Computed values

Task: estimate the WC result for a (11-20)-oriented surface of RbSbTe2 (R3m) (8.9 Å film) (remark: doubtful: it includes the strain energy of another functional's geometry).
Answer: surface energy 0.31 J m-2

Q: What does HSE06 hybrid DFT give for a neutral N interstitial in Hf4O (R-3) (30-atom cell)?
A: The theoretical energy separation between the highest filled and lowest empty states is 0.000 eV.

Q: What does r²SCAN+rVV10 give for NiZnLaGe2 (I-4m2)?
A: The density of states within about 0.2 eV of the Fermi energy is 0.281 states/eV per atom.

As measured, GaTe0.5Se0.5 (alloy, monoclinic, C2/m) has a band gap of 1.8 eV (nanostructure, photoluminescence).
Task: estimate the HSE12 result for a sheet of Ga2TeSe (C2/m) (3 layers).
Answer: theoretical E_gap 1.81 eV